DFT results

triclinic MgNb4VO12 in P1, No. 1; r2SCAN+U; highest spin moment in any atom-centred sphere 2.02 μB
Ti5Pd6Zn in Immm; r2SCAN meta-GGA; highest spin moment in any atom-centred sphere 0.80 μB
monoclinic K3CaCe2S6 in C2/m, No. 12; r2SCAN+rVV10; highest spin moment in any atom-centred sphere 0.56 μB
CrMnIr2 in Pmm2; r2SCAN meta-GGA; highest spin moment in any atom-centred sphere 3.43 μB
triclinic CuIn2GeO6 in P1, No. 1; r2SCAN+U; highest spin moment in any atom-centred sphere 0.72 μB
tetragonal VTe4 in P4/mcc, No. 124; r2SCAN+rVV10; highest spin moment in any atom-centred sphere 1.83 μB
monoclinic Tl2AgCrCl6 in C2/m, No. 12; r2SCAN+U+rVV10; highest spin moment in any atom-centred sphere 2.77 μB
tetragonal Cr8N in P42/mnm, No. 136; r2SCAN meta-GGA; highest spin moment in any atom-centred sphere 2.45 μB; average spin splitting in the highest 1 eV of occupied states 0.081 eV; splitting between spin-up and spin-down bands averaged over the bottom 1 eV of empty states 0.026 eV; maximum spin polarisation of the current 77 %; min E(other magnetic orders) − min E(altermagnetic orders) 107 meV per magnetic atom
cubic Co2MnSe4 in Fd-3m, No. 227; r2SCAN meta-GGA; highest spin moment in any atom-centred sphere 4.03 μB
monoclinic Rb2PuBr4Cl2 in C2/m, No. 12; r2SCAN+U; highest spin moment in any atom-centred sphere 3.91 μB
NbFe6Ge6 in P6/mmm; r2SCAN meta-GGA; highest spin moment in any atom-centred sphere 2.50 μB; min E(other magnetic orders) − min E(altermagnetic orders) -322 meV per magnetic atom [lab value: ordered moment 2.05 μB (for Fe, 2 K, powder neutron diffraction)]
InVF4 in C2/c; r2SCAN+U; highest spin moment in any atom-centred sphere 1.52 μB; average spin splitting in the highest 1 eV of occupied states 0.079 eV; splitting between spin-up and spin-down bands averaged over the bottom 1 eV of empty states 0.020 eV; min E(other magnetic orders) − min E(altermagnetic orders) 0.0 meV per magnetic atom
tetragonal Fr4CrTe4 in I-42m, No. 121; r2SCAN+rVV10; highest spin moment in any atom-centred sphere 2.54 μB
tetragonal CoAgZn2 in P4/mmm, No. 123; r2SCAN meta-GGA; highest spin moment in any atom-centred sphere 1.52 μB
monoclinic OsO(PO4) in C2/c, No. 15; r2SCAN meta-GGA; highest spin moment in any atom-centred sphere 0.99 μB; min E(other magnetic orders) − min E(altermagnetic orders) -32 meV per magnetic atom
monoclinic LaFeAl in C2/m, No. 12; r2SCAN meta-GGA; highest spin moment in any atom-centred sphere 2.32 μB
MnFeCo2Ga4 in C2/m; r2SCAN meta-GGA; highest spin moment in any atom-centred sphere 3.38 μB
Na3LiTc2O6 in C2/m; r2SCAN meta-GGA; highest spin moment in any atom-centred sphere 1.70 μB
tetragonal PdCrSnO6 in P42nm, No. 102; r2SCAN meta-GGA; highest spin moment in any atom-centred sphere 1.70 μB; min E(other magnetic orders) − min E(altermagnetic orders) -12 meV per magnetic atom
monoclinic CsMn(SeO4)2 in C2/m, No. 12; r2SCAN meta-GGA; highest spin moment in any atom-centred sphere 3.32 μB
ScTi3 in Pmmn; r2SCAN meta-GGA; highest spin moment in any atom-centred sphere 0.56 μB
tetragonal NbFe5Al4 in P4/mmm, No. 123; r2SCAN meta-GGA; highest spin moment in any atom-centred sphere 2.19 μB
orthorhombic MnScGaS4 in Pnma, No. 62; r2SCAN meta-GGA; highest spin moment in any atom-centred sphere 4.33 μB; average spin splitting in the highest 1 eV of occupied states 0.011 eV; splitting between spin-up and spin-down bands averaged over the bottom 1 eV of empty states 0.017 eV; min E(other magnetic orders) − min E(altermagnetic orders) 1.1 meV per magnetic atom
monoclinic BaLaMnTe4 in P21/m, No. 11; r2SCAN+rVV10; highest spin moment in any atom-centred sphere 4.15 μB